Computed values

Calculations on Ga<sub>2</sub>InY<sub>3</sub>La<sub>3</sub>Ge<sub>3</sub> [C2] (-3% biaxial strain parallel to (001)) with DFT (r2SCAN) yield a longest center-to-vertex distance in the Ge coordination polyhedron of 2.719 Å and a perpendicular strain ε<sub>⊥</sub> along the (001) normal of 1.761 %. With hybrid DFT (HSE06), we obtain for Mg3Y3Zn2Al [P-62m] a theoretical electronic band gap of 0.00 eV. Calculations on TaMoWC<sub>3</sub> [P-6] with hybrid DFT (HSE06) yield a N(E) within ~0.2 eV of E<sub>F</sub> of 0.288 states/eV per atom. With DFT (PBEsol), we obtain for Ag2CdSnTe3Se [Cm] (remark: without LO-TO splitting) a highest phonon wavenumber at q = 0 (without LO–TO splitting) of 200 cm⁻¹. Calculations on K<sub>2</sub>Fr<sub>2</sub>OCl<sub>2</sub> [I4/mmm] with DFT (r2SCAN) yield a mass per unit volume of 4.228 g/cm3, a mean NN distance of 2.884 Å, an a of 5.202 Å, a lattice parameter c of 17.74 Å and an average distance from the Cl site to its 9 nearest neighbors of 3.598 Å. With LDA (VWN), we obtain for CuNi<sub>4</sub>Sc [F-43m] a N(E) within ~0.2 eV of E<sub>F</sub> of 1.047 states/eV per atom. Calculations on B2 NiMn [Pm-3m] with HSE12 yield a theoretical electronic band gap of 0.00 eV. As measured, NiMn (L1_0, P4/mmm) has a band gap of 0 eV (a metal, no gap). With DFT (PBEsol), we obtain for Nb<sub>2</sub>NiO<sub>6</sub> [C2/m] (remark: without LO-TO splitting) a highest phonon wavenumber at q = 0 (without LO–TO splitting) of 820 cm⁻¹. When Nb2NiO6 (columbite, orthorhombic, Pbcn) is measured, the highest zone-centre phonon is 882 cm⁻¹ (powder, 300 K, micro-Raman). Calculations on SrN<sub>6</sub> [Fddd] (at p = 2.5 GPa) with hybrid DFT (HSE06) yield a theoretical electronic band gap of 5.02 eV. Calculations on GaAlNa<sub>2</sub>Se<sub>4</sub> [I-4] with PET-OMAD-S (machine-learned potential) yield a Hill shear modulus of 10.18 GPa, a modulus of elasticity (Hill average) of 27.31 GPa, a frequency of the highest optical mode at Γ in the computed cell of 363.5 cm⁻¹, a Poisson's ratio from the Hill-averaged bulk and shear moduli of 0.341, a longitudinal wave speed c<sub>L</sub> in a polycrystal of 3.393 km s⁻¹ and an isotropic aggregate V<sub>S</sub> of 1.665 km s⁻¹. Calculations on NbRuSi [P-6m2] (+1% biaxial strain in the (10-10) plane) with rev-vdW-DF2 yield a theoretical electronic band gap of 0.00 eV. When unstrained NbRuSi (TiFeSi type, oI36, Ima2) is measured, the band gap is 0 eV (a metal, no gap). Calculations on GaAl3P2Bi2 [R3m] (+1.5% biaxial strain in the (0001) plane) with HSE03 yield a theoretical electronic band gap of 0.00 eV. Calculations on Zn<sub>4</sub>Cd<sub>2</sub>MgO<sub>7</sub> [R3m] with rev-vdW-DF2 (remark: doubtful: it includes the strain energy of another functional's geometry) yield a formation enthalpy of -1.59 eV per atom. With DFT (LDA), we obtain for hexagonal FeInO<sub>3</sub> (at p = 12 GPa) (remark: not the ground state) a magnetization M of 0.53 μB per atom. Calculations on CaSr<sub>2</sub>S<sub>3</sub> [P-3m1] with PET-OMAD-S (machine-learned potential) yield a compression modulus of 55 GPa. With DFT (PBEsol), we obtain for SnMgTeO<sub>6</sub> [P312] a compression modulus of 117 GPa. With DFT (r2SCAN), we obtain for Mg2Cd3S4Se [Imm2] (remark: without LO-TO splitting) a highest phonon wavenumber at q = 0 (without LO–TO splitting) of 372 cm⁻¹. Calculations on GaInCu<sub>2</sub>Te<sub>4</sub> [I-42m] (+1% biaxial strain parallel to (001)) with r²SCAN0 yield a theoretical direct band gap of 1.493 eV. Experiment gives GaInCu2Te4 (alloy, I-42d) a band gap of 1.27 eV (film, optical absorption). Calculations on GaGeTe [C2/m] (+1.5% uniaxial strain along [100]) with r²SCAN+rVV10 yield a softest optical mode frequency at q = 0 (negative if unstable) of 41.15 cm⁻¹. Calculations on Al<sub>2</sub>YS<sub>3</sub> [P-3m1] with TM yield a formation enthalpy of -1.03 eV per atom. Calculations on Rh<sub>10</sub>ScZr [C2/m] with TM (remark: doubtful: it includes the strain energy of another functional's geometry) yield a formation enthalpy of -0.38 eV per atom. With MACE-MPA-0 (machine-learned potential), we obtain for Cd<sub>2</sub>PbSe<sub>3</sub> [Imm2] a formation enthalpy of -0.54 eV per atom. With PBEsol+U, we obtain for PtZnLa<sub>2</sub>O<sub>6</sub> [R-3] an average volume per atom of 12.0 Å3/atom. Calculations on Cs2TlInTe2 [Pm] with DFT (PBEsol) yield a formation enthalpy of -0.60 eV per atom.